How well do first-principles methods describe Ni15Te12O34Cl10 (P-1)?

Volume
- calculated, r2SCAN+U: 15.01 Å³/atom
- lab: 14.78 Å³/atom (293 K, diffraction)